Simulation summary

rock salt EuS in Fm-3m
functional: vdW-DF3-opt2
remark: the same as without the splitting, since it is a metal in vdW-DF3-opt2
highest Γ-point phonon frequency including LO-TO splitting: 216 cm^-1
experimental value: zone-centre LO phonon 266.5 cm⁻¹ (cubic, IR measurement)

rock-salt BaSe in Fm-3m, on the r2SCAN+rVV10 structure
functional: mTASK
theoretical bandgap energy: 4.0 eV
experimental value: band gap 3.6 eV

cubic Y2O3
functional: SCAN
theoretical lowest direct bandgap: 4.64 eV
experimental value: band gap 5.6 eV (approximate value)

rutile MnF2
functional: PBE+D3
remark: D3 may have made this false; the highest of several in any direction
Γ-point LO phonon wavenumber: 467 cm^-1

Be3Al2Si6O18 in P6/mcc
functional: PBE+D3
low-frequency dielectric constant: 6
experimental value: static permittivity 6.75 (beryl)

AgTaO3 in R3c, on the r2SCAN structure
functional: G0W0 from r²SCAN
theoretical bandgap energy: 3.7 eV

TaCl4 in C2/m
functional: revPBE
formation energy from the elements: -1.3 eV atom⁻¹
experimental value: formation enthalpy -705 kJ/mol (monoclinic, 298 K)

Nb4AlC3 MAX phase
functional: vdW-DF3-opt2
isotropic modulus of rigidity: 150 GPa
isotropic Young's modulus: 368 GPa
Poisson's ratio of a randomly oriented polycrystal: 0.225
C11: 434 GPa
C12: 128 GPa
C13: 135 GPa
experimental value: shear modulus 127 GPa (413 MAX phase), Young's modulus 306 GPa, Poisson's ratio 0.2 (413 MAX phase)

wulfenite (PbMoO4) in I41/a
functional: HSE06+D3
remark: D3 may have made this false
theoretical lowest direct bandgap: 3.93 eV

dolomite CaMg(CO3)2 in R-3
functional: HSE06
unit-cell edge length a: 4.809 Å
lattice parameter c: 16.091 Å
experimental value: a = 4.808, c = 16.01 Å (dolomite, hexagonal axes)

TiOCl in Pmmn
functional: revPBE+D3
formation energy from the elements: -2.3 eV atom⁻¹
experimental value: formation enthalpy -180 kcal/mol (298 K)

brucite Mg(OH)2
functional: optB88-vdW
formation energy from the elements: -1.9 eV atom⁻¹
experimental value: formation enthalpy -924.5 kJ/mol (brucite, 298 K, calorimetry)